DFT results

Calculations on ZnPbSe2 (Cm) with DFT-LDA yield an atomic volume of 26.2 Å3/atom.
Calculations on W3Ge2Si4 (Fmm2) (+1.6% biaxial strain in the (010) plane) with PET-MAD-S 1.6 (machine-learned potential) yield an atomic volume of 14.3 Å3/atom.
Calculations on ordered Cd0.5Zn0.5Se (Cm) with DFT (PBEsol) yield a calculated band gap Eg of 0.63 eV. In the lab, Cd0.5Zn0.5Se (alloy, F-43m) shows a band gap of 2.1 eV (experimental value quoted from Adachi's 2009 compilation).
With r2SCAN meta-GGA, we obtain for Al3GaMg2O8 (C2/m) (-0.8% biaxial strain in the (100) plane) a calculated band gap Eg of 4.62 eV.
Calculations on a 2D form of Zn2PBr (+1.5% uniaxial strain along a shortest lattice vector) with HSE06@PBE yield a calculated band gap Eg of 1.17 eV.
With DFT (PBEsol), we obtain for NiMnF4 (Cmmm) (remark: without LO-TO splitting) an ω_max(Γ) of 441 cm⁻¹.
With r2SCAN+D3(BJ), we obtain for InBr3 (P2_1/c) a calculated band gap Eg of 2.94 eV.
With DFT-LDA, we obtain for Cu2LiP2 (I4/mmm) (+1.2% uniaxial strain along [001]) an atomic volume of 13.6 Å3/atom. As measured, unstrained Cu2LiP2 (I4/mmm) has a volume of 14.43 Å³/atom (diffraction).
With DFT (PBEsol), we obtain for WMoNi2 (Pmm2) (-0.8% biaxial strain in the (100) plane) a longest W bond length in the first coordination shell of 2.705 Å and a strain perpendicular to the (100) plane of 0.687 %.
Calculations on L12 TiPd3 (Pm-3m) with SevenNet-l3i5 (machine-learned potential) yield an isotropic shear modulus μ (Hill approximation) of 58.69 GPa, a Hill Young's modulus EH of 158.0 GPa, a stiffness matrix element C11 of 231.7 GPa, a stiffness matrix element C12 of 140.1 GPa, a stiffness matrix element C44 of 69.24 GPa and a Poisson's ratio (Hill) of 0.346.
With r2SCAN meta-GGA, we obtain for Sn2NiCu2Ag3 (Pmm2) (-0.75% biaxial strain in the (001) plane) a density of states within about 0.2 eV of the Fermi energy of 0.331 states/eV per atom, an E_strain of 0.808 meV per atom and a mean in-plane stress (negative in compression) of -0.989 GPa.
Calculations on PdCo5Ge2Si (Amm2) with DFT (PBEsol) yield a formation enthalpy of -0.26 eV/atom.
With DFT (PBE), we obtain for In2Ga2AlAs5 (R3m) (+3% biaxial strain in the (0001) plane) (remark: doubtful: the gap is so narrow that the bands may be crossed or inverted) a calculated minimum direct energy gap of 0.115 eV.
Calculations on pyrite-type FeSe2 with PBE+D3(BJ) yield a formation enthalpy of -0.43 eV/atom. In the lab, FeSe2 (Pnnm) shows a formation enthalpy of -108.7 kJ/mol (298 K).
Calculations on ordered Mg0.8Cd0.2O (Immm) with PBE+D3 yield an atomic volume of 10.3 Å3/atom.
Calculations on VWN2 (Imm2) (-3% uniaxial strain along [100]) with DFT-LDA yield a density of states within about 0.2 eV of the Fermi energy of 0.489 states/eV per atom and a Fermi-surface average of vF of 4.241 10⁵ m/s.
With HSE06 hybrid DFT, we obtain for Sn2SSe3 (P3m1) (at 1.5 GPa) a calculated band gap Eg of 1.01 eV.
With DFT-LDA, we obtain for Sn6SSe5 (Amm2) (-3% biaxial strain in the (001) plane) a calculated band gap Eg of 0.00 eV.
With PET-OMat-S (machine-learned potential), we obtain for GaAuScLu (F-43m) an aggregate compressional wave velocity VP of 3.541 km/s, a shear sound speed (polycrystalline) of 1.699 km/s and a Debye temperature derived from elastic moduli of 206.7 K.
With rigid-ion Morse (force field), we obtain for Ti2Sc2O7 (C2/m) an atomic volume of 13.2 Å3/atom.
Calculations on Ge2CO2 (I-4m2) (-0.8% biaxial strain in the (001) plane) with PBE+D3(BJ) yield an E_strain of 1.379 meV per atom and a mean in-plane stress (negative in compression) of -2.227 GPa.
Calculations on Mo3TaS5Se3 (P3m1) (+3% biaxial strain in the (0001) plane, other dimensions held) with r2SCAN+D3(BJ) (remark: doubtful) yield a max. atomic spin moment ms of 0.461 μ_B.
Calculations on Na2O (Pn-3m) (at 2 GPa) with r2SCAN+D3(BJ) yield an atomic volume of 19.2 Å3/atom. Experimentally, Na2O (Fm-3m) at ambient pressure has a volume of 14.25 Å³/atom (diffraction).
With DFT (PBEsol), we obtain for Zr2W3Hf3C4 (P3m1) (+3.6% biaxial strain in the (0001) plane) a density of states within about 0.4 eV of the Fermi energy of 0.703 states/eV per atom, an E_strain of 39.29 meV per atom and a mean in-plane stress (negative in compression) of 11.70 GPa.
Calculations on Li2Pt5Zn5 (Cmm2) (-0.5% biaxial strain in the (001) plane) with DFT (PBEsol) yield a longest Pt bond length in the first coordination shell of 3.168 Å and a strain perpendicular to the (001) plane of 0.382 %.
With DFT-LDA, we obtain for InGaO3 (Cm) (+3% uniaxial strain along [001], other dimensions held) (remark: doubtful) a mh* (harmonic average over directions) of 2.646 m₀.
Calculations on PbSiCSe (R3m) (at 2 GPa) with r2SCAN meta-GGA yield a calculated band gap Eg of 0.89 eV.
Calculations on Ir2Pd3 (Immm) with DFT (PBEsol) yield an atomic volume of 14.3 Å3/atom.
Calculations on Ga5BAs6 (P3m1) (-3% biaxial strain in the (10-10) plane) with DFT (PBEsol) (remark: doubtful) yield an E_strain of 19.69 meV per atom.
Calculations on AlGaIn2N4 (Cm) with HSE06 hybrid DFT yield a calculated minimum direct energy gap of 1.835 eV.
Calculations on PdPtSi (P-62m) with DFT-LDA yield a density of states within about 0.2 eV of the Fermi energy of 0.177 states/eV per atom.
With HSE06 hybrid DFT, we obtain for ZnSiO3 (Pnma) a calculated band gap Eg of 5.80 eV.